First-principles data

Crystal; Space group; Case; Theory; Result; measured
intermetallic WPdPt; Cmcm; +1.2% equibiaxial strain in (100); DFT (r2SCAN); wavenumber of the lowest-lying optical phonon at the Brillouin zone centre (negative if imaginary) 79.39 cm^-1; -
zinc silver silicide Zn5AgSi; P4/mmm; -; hybrid DFT (HSE06); wavenumber of the lowest-lying optical phonon at the Brillouin zone centre (negative if imaginary) 75.94 cm^-1; -
CaMg2Sb2; P-3m1; -; DFT-PBEsol; "wavenumber of the lowest-lying optical phonon at the Brillouin zone centre (negative if imaginary) 77.35 cm^-1; orientation-averaged phonon thermal conductivity at room temperature 5.043 W/(m·K); lattice contribution to the thermal conductivity normal to the c axis at room temperature 5.037 W/(m·K); c-axis phonon thermal conductivity κ_ph at room temperature 5.055 W/(m·K); mean phonon thermal conductivity κ_ph at room temperature, excluding phonon-isotope scattering 5.098 W/(m·K)"; thermal conductivity = 4.55 W/(m K) (polycrystal, 295 K, laser flash)
Zr3NbSi4; Pm; -; MACE-MPA-0 (machine-learned potential); wavenumber of the lowest-lying optical phonon at the Brillouin zone centre (negative if imaginary) 124.6 cm^-1; -
BFCl2; Cmcm; at a pressure of 1.5 GPa; PET-OMat-S+D3(BJ) (machine-learned potential); wavenumber of the lowest-lying optical phonon at the Brillouin zone centre (negative if imaginary) 37.33 cm^-1; -
Al5N2P3; R3m; ε = -2.4% along [11-20], all other strain components zero; PET-OMAD-S (machine-learned potential); wavenumber of the lowest-lying optical phonon at the Brillouin zone centre (negative if imaginary) 63.75 cm^-1; -
Cd4Hg2SeTe5; P3m1; -; PET-MAD-S 1.6 (machine-learned potential); wavenumber of the lowest-lying optical phonon at the Brillouin zone centre (negative if imaginary) 14.61 cm^-1; -
intermetallic PtIrCu2; Fm-3m; -; MACE-MPA-0 (machine-learned potential); wavenumber of the lowest-lying optical phonon at the Brillouin zone centre (negative if imaginary) 112.2 cm^-1; -
intermetallic HfZnGa2; P4/mmm; -; MACE-MPA-0 (machine-learned potential); wavenumber of the lowest-lying optical phonon at the Brillouin zone centre (negative if imaginary) 105.6 cm^-1; -
intermetallic ScPdAg; Cmcm; under +4.5% shear between [010] and [100]; DFT (r2SCAN); wavenumber of the lowest-lying optical phonon at the Brillouin zone centre (negative if imaginary) 58.30 cm^-1; -
gallium aluminum arsenide Ga4AlAs5; Imm2; -; DFT-PBEsol; wavenumber of the lowest-lying optical phonon at the Brillouin zone centre (negative if imaginary) 61.54 cm^-1; -
TaGa2AsO8; Cmmm; -; DFT (r2SCAN); "wavenumber of the lowest-lying optical phonon at the Brillouin zone centre (negative if imaginary) -64.38 cm^-1; average electronic part of the relative permittivity 4.556; directionally averaged long-wavelength refractive index 2.135"; -